When InLi$_3$O$_2$ [Cmme] is calculated with PBE, the mean density of states in a window of roughly ±0.4 eV centred on E$_F$ is 0.140 states/eV per atom.

When Ga$_5$Mo$_2$ [P4/mbm] (+5.4% shear strain between [100] and [001]) is calculated with SCAN, the mean density of states in a window of roughly ±0.4 eV centred on E$_F$ is 0.439 states/eV per atom.

We ran PBE on C$_4$NbTa$_3$ [C2/c] and found that its mean density of states in a window of roughly ±0.4 eV centred on E$_F$ is 0.334 states/eV per atom and its relative energy vs. the C2/m ordering with 42% heteroatomic pairs is 0.065 meV/atom.

When N$_3$Nb$_2$Ta [Amm2] (-2% uniaxial strain along [100]) is calculated with PBE, the mean density of states in a window of roughly ±0.4 eV centred on E$_F$ is 0.210 states/eV per atom, the strain energy per atom is 7.601 meV/atom and the uniaxial stress (tension positive) is -11.34 GPa.

When Nb$_3$O$_8$Ta [Cmmm] is calculated with PBE, the mean density of states in a window of roughly ±0.4 eV centred on E$_F$ is 0.455 states/eV per atom.

When Mo3ReS8 [Pmm2] ((010)-plane biaxial strain: -4.5%) is calculated with optB86b-vdW (remark: doubtful: the average over energy may be far from the value at the Fermi level itself, and can even change the other way), the mean density of states in a window of roughly ±0.4 eV centred on E$_F$ is 0.213 states/eV per atom.

We ran PBE on N$_3$TiZr$_2$ [C2/m] (C2/m order with 44% unlike pairs) and found that its mean density of states in a window of roughly ±0.4 eV centred on E$_F$ is 0.376 states/eV per atom.

When MoCrO4 [Cmm2] (-1% uniaxial strain along [100]) is calculated with PBE, the mean density of states in a window of roughly ±0.4 eV centred on E$_F$ is 0.287 states/eV per atom, the largest single-site spin moment (m$_{max}$) is 2.546 Bohr magnetons, the strain energy per atom is 1.650 meV/atom and the uniaxial stress (tension positive) is -4.654 GPa.

We ran PBEsol on Pt4Ni4Ge3Si5 [Pm] (+3.6% uniaxial strain along [010]) and found that its mean density of states in a window of roughly ±0.4 eV centred on E$_F$ is 0.285 states/eV per atom, its strain energy per atom is 6.043 meV/atom and its uniaxial stress (tension positive) is 4.038 GPa.

We ran PBE on palladium(II) selenide [P4$_2$/m] (remark: doubtful) and found that its mean density of states in a window of roughly ±0.4 eV centred on E$_F$ is 0.253 states/eV per atom.

Experimentally, CrN (orthorhombic antiferromagnetic, Pnma) has an ordered moment of 2.36 μB (for Cr, neutron diffraction). We ran PBEsol on chromium mononitride [I4/mmm] and found that its mean density of states in a window of roughly ±0.4 eV centred on E$_F$ is 0.797 states/eV per atom and its largest single-site spin moment (m$_{max}$) is 2.132 Bohr magnetons.

We ran PBE on HfN$_2$W [Pmm2] and found that its mean density of states in a window of roughly ±0.4 eV centred on E$_F$ is 0.077 states/eV per atom and its relative energy vs. the P$\bar{6}$m2 ordering with 25% heteroatomic pairs is -63.52 meV/atom.

We ran r2SCAN on AgAu$_2$CuSn$_2$ [Cmcm] and found that its mean density of states in a window of roughly ±0.4 eV centred on E$_F$ is 0.302 states/eV per atom.

When As$_2$Ga$_3$In$_3$N$_4$ [P3m1] (-0.5% biaxial strain in the (10-10) plane) is calculated with PBE, the mean density of states in a window of roughly ±0.4 eV centred on E$_F$ is 0.077 states/eV per atom, the strain energy per atom is 0.547 meV/atom and the average in-plane normal stress (+ tensile, − compressive) is -0.887 GPa.

When NiTe$_4$V [P2$_1$/m] (+2.4% uniaxial strain along [010]) is calculated with PBEsol, the mean density of states in a window of roughly ±0.4 eV centred on E$_F$ is 0.624 states/eV per atom, the strain energy per atom is 1.833 meV/atom and the uniaxial stress (tension positive) is 1.066 GPa.

We ran PBEsol on AlCNbTi [P$\bar{6}$m2] (P-6m2 order with 0% unlike pairs) and found that its mean density of states in a window of roughly ±0.4 eV centred on E$_F$ is 0.367 states/eV per atom and its configurational energy (P$\bar{3}$m1 ordering taken as zero) is 2.606 meV/atom.

When CHfN$_6$Zr$_6$ [Cm] is calculated with PBE, the mean density of states in a window of roughly ±0.4 eV centred on E$_F$ is 0.295 states/eV per atom.

When O$_4$PbRu [P$\bar{4}$2$_1$m] is calculated with PBE (remark: doubtful: the average over energy may be far from the value at the Fermi level itself, and can even change the other way), the mean density of states in a window of roughly ±0.4 eV centred on E$_F$ is 0.406 states/eV per atom.

When unstrained Mn2Sb (Cu2Sb type, P4/nmm) is measured, the ordered moment is 2.13 μB (for Mn, Mn I site). When tetragonal dimanganese antimonide [P4/nmm] (+3% uniaxial strain along [001]) is calculated with PBEsol, the mean density of states in a window of roughly ±0.4 eV centred on E$_F$ is 0.862 states/eV per atom and the largest single-site spin moment (m$_{max}$) is 3.272 Bohr magnetons.

We ran AM05 on AsGa$_6$N$_5$ [Cm] and found that its mean density of states in a window of roughly ±0.4 eV centred on E$_F$ is 0.042 states/eV per atom.

We ran r2SCAN on Ag$_3$Al$_4$Cu$_3$La$_2$ [Amm2] (+1.6% uniaxial strain along [010]) and found that its mean density of states in a window of roughly ±0.4 eV centred on E$_F$ is 0.424 states/eV per atom, its strain energy per atom is 1.629 meV/atom and its uniaxial stress (tension positive) is 1.675 GPa.

When NbO$_8$TaZr$_2$ [P$\bar{4}$m2] is calculated with PBE (remark: doubtful), the mean density of states in a window of roughly ±0.4 eV centred on E$_F$ is 0.526 states/eV per atom.

When Sn5CuO6 [Pm] is calculated with PBE+D3(BJ), the mean density of states in a window of roughly ±0.4 eV centred on E$_F$ is 0.179 states/eV per atom.

We ran LDA on Co$_7$Ge$_6$Zr$_4$ [Im$\bar{3}$m] and found that its mean density of states in a window of roughly ±0.4 eV centred on E$_F$ is 0.556 states/eV per atom.

When C$_2$TaTiVW [Pm] (+2.25% uniaxial strain along [100]) is calculated with optB88-vdW, the mean density of states in a window of roughly ±0.4 eV centred on E$_F$ is 0.502 states/eV per atom.

When klockmannite copper monoselenide [P6$_3$/mmc] is calculated with r2SCAN+D3(BJ), the mean density of states in a window of roughly ±0.4 eV centred on E$_F$ is 0.348 states/eV per atom.

When S$_5$Se$_3$Ti$_3$V [P3m1] is calculated with PBE, the mean density of states in a window of roughly ±0.4 eV centred on E$_F$ is 0.399 states/eV per atom, the spin polarisation near the Fermi level is -4.85 % and the largest single-site spin moment (m$_{max}$) is 1.069 Bohr magnetons.

We ran PBE on Ir$_3$Ni$_2$Si$_{10}$ [I4/mmm] and found that its mean density of states in a window of roughly ±0.4 eV centred on E$_F$ is 0.250 states/eV per atom.

When N$_6$Ti$_5$Zr [C2/m] (+2% biaxial strain in the (001) plane, other dimensions held) is calculated with PBEsol, the mean density of states in a window of roughly ±0.4 eV centred on E$_F$ is 0.445 states/eV per atom.

When Al$_2$TaW [P3m1] is calculated with LDA, the mean density of states in a window of roughly ±0.4 eV centred on E$_F$ is 0.698 states/eV per atom.

We ran PBE on W2TiVO8 [Pmmm] (+5.4% shear strain between [010] and [001]) and found that its mean density of states in a window of roughly ±0.4 eV centred on E$_F$ is 0.647 states/eV per atom and its strain energy per atom is 7.612 meV/atom.

We ran PW91 on Ca$_3$Ge$_8$La [P$\bar{4}$m2] (-0.5% biaxial strain in the (100) plane) and found that its mean density of states in a window of roughly ±0.4 eV centred on E$_F$ is 0.306 states/eV per atom.